How well do first-principles methods describe VC10N2H8F3 (I222)?

Volume
- calculated, r2SCAN+rVV10: 9.66 Å³/atom
- lab: 9.64 Å³/atom (150 K, diffraction)